We ran vdW-DF on YAg2P2 (yttrium silver phosphide) (space group I4/mmm, tetragonal) (remark: without LO-TO splitting) and found that its top zone-centre optical mode is 259 1/cm.
We ran SevenNet-l3i5 (machine-learned potential) on TiTaNb3Ru5 (space group Pm) (remark: without LO-TO splitting) and found that its top zone-centre optical mode is 218 1/cm.
When LiInO2 (space group P4/nmm) is calculated with LDA (remark: without LO-TO splitting), the top zone-centre optical mode is 724 1/cm.
We ran SevenNet-0 (machine-learned potential) on lead zirconate titanate 50/50 (space group Pmm2, orthorhombic) (remark: without LO-TO splitting) and found that its top zone-centre optical mode is 714 1/cm.
In experiments on unstrained PbTiO3 (tetragonal, P4mm), the highest zone-centre phonon is 794 cm⁻¹ (single crystal, A1(LO3) mode, Raman). When tetragonal lead(II) titanate (-3.6% equibiaxial strain in (001)) is calculated with PBEsol (remark: without LO-TO splitting), the top zone-centre optical mode is 739 1/cm.
We ran PET-OMAD-S (machine-learned potential) on argentic oxide (space group P4_2/mmc, tetragonal) (-0.8% equibiaxial strain in (001)) (remark: without LO-TO splitting) and found that its top zone-centre optical mode is 489 1/cm.
We ran PBE on Al3 In1 N2 P2 (space group Pm, monoclinic) (remark: without LO-TO splitting) and found that its top zone-centre optical mode is 602 1/cm.
When ε-titanium(II) hydride (space group I4/mmm, tetragonal) is calculated with PET-OMat-S (machine-learned potential) (remark: without LO-TO splitting), the top zone-centre optical mode is 1307 1/cm.
We ran r²SCAN on Sc2InN3 (space group P-3m1) (remark: without LO-TO splitting) and found that its top zone-centre optical mode is 633 1/cm.
In the lab, unstrained AgCl (Fm-3m) shows a highest zone-centre phonon of 119 cm⁻¹ (25 K, far-infrared reflection). We ran PBE on rock-salt silver monochloride (space group Fm-3m, cubic) (+1.6% equibiaxial strain in (111)) (remark: without LO-TO splitting) and found that its top zone-centre optical mode is 92 1/cm.
We ran PET-OMat-S (machine-learned potential) on Ba1 Bi4 Hf2 Pd4 Sr1 (space group R3m, rhombohedral) (remark: without LO-TO splitting) and found that its top zone-centre optical mode is 162 1/cm.
We ran PBEsol on ordered ZnS0.5Se0.5 (space group R3m, rhombohedral) (remark: without LO-TO splitting) and found that its top zone-centre optical mode is 301 1/cm.
Experimentally, ZnS (F-43m) has a highest zone-centre phonon of 277 cm⁻¹ (Raman scattering at room temperature). When zinc-blende ZnS is calculated with Stillinger-Weber (force field) (remark: without LO-TO splitting), the top zone-centre optical mode is 473 1/cm.
When Fe3Co3O8 (iron cobalt oxide) (space group R-3m, rhombohedral) is calculated with SevenNet-0 (machine-learned potential) (remark: without LO-TO splitting), the top zone-centre optical mode is 592 1/cm.
We ran PET-MAD-S 1.6 (machine-learned potential) on HfRu2N3 (space group P-3m1) (remark: without LO-TO splitting) and found that its top zone-centre optical mode is 747 1/cm.
We ran PBE on K2CuAs (potassium copper arsenide) (space group Cmcm, orthorhombic) (-2.25% equibiaxial strain in (001)) (remark: without LO-TO splitting) and found that its top zone-centre optical mode is 269 1/cm.
Experimentally, unstrained CsBr (Pm-3m) has a highest zone-centre phonon of 76.39 cm⁻¹ (measured phonon dispersion). When CsBr (space group Fm-3m) (on the lattice of CsCl) is calculated with PBEsol (remark: without LO-TO splitting), the top zone-centre optical mode is 98 1/cm.
We ran PBEsol on In2GaAlO6 (indium gallium aluminum oxide) (space group R3, rhombohedral) (remark: without LO-TO splitting) and found that its top zone-centre optical mode is 650 1/cm.
When InN (F-43m) is measured, the highest zone-centre phonon is 457 cm⁻¹ (film, Raman scattering). When indium mononitride (+3% [0001] uniaxial strain) is calculated with PET-OMat-S (machine-learned potential) (remark: without LO-TO splitting), the top zone-centre optical mode is 520 1/cm.
We ran PET-OMat-S (machine-learned potential) on Mn6 S1 Se4 Te1 (space group P3m1, trigonal) (remark: without LO-TO splitting) and found that its top zone-centre optical mode is 279 1/cm.
We ran PBEsol on ordered Cd0.5Zn0.5S (space group P3m1, trigonal) (remark: without LO-TO splitting) and found that its top zone-centre optical mode is 325 1/cm.
We ran PBEsol on AuIn3 (space group Pm-3n) (remark: without LO-TO splitting) and found that its top zone-centre optical mode is 192 1/cm.
When LiPdCu intermetallic (space group Imma, orthorhombic) is calculated with SevenNet-0 (machine-learned potential) (remark: without LO-TO splitting), the top zone-centre optical mode is 339 1/cm.
When chromous bromide (space group P4_2/mnm, tetragonal) is calculated with vdW-DF-C09 (remark: without LO-TO splitting), the top zone-centre optical mode is 221 1/cm.